DFT results

Calculations on Hg2ZnSeTe2 (space group Imm2) (-2.4% uniaxial strain along [100]) with HSE06 yield a calculated smallest direct gap of 0.252 eV, an energy relative to the unstrained cell of 2.943 meV/atom and a uniaxial stress, positive in tension of -1.264 GPa. Calculations on B1 BaTe (+1.5% biaxial strain in the (110) plane) with rev-vdW-DF2 yield a calculated smallest direct gap of 1.839 eV. With r2SCANh, we obtain for SnS (space group Cmc21) (-3% biaxial strain in the (001) plane) a calculated smallest direct gap of 1.867 eV. When unstrained SnS (alpha-SnS, orthorhombic Pnma) is measured, the smallest direct gap is 1.39 eV (single crystal, 27 K, spectroscopic ellipsometry). With GW (G₀W₀@r2SCAN), we obtain for Cu2HgBr2I2 (space group P1) a calculated smallest direct gap of 1.374 eV.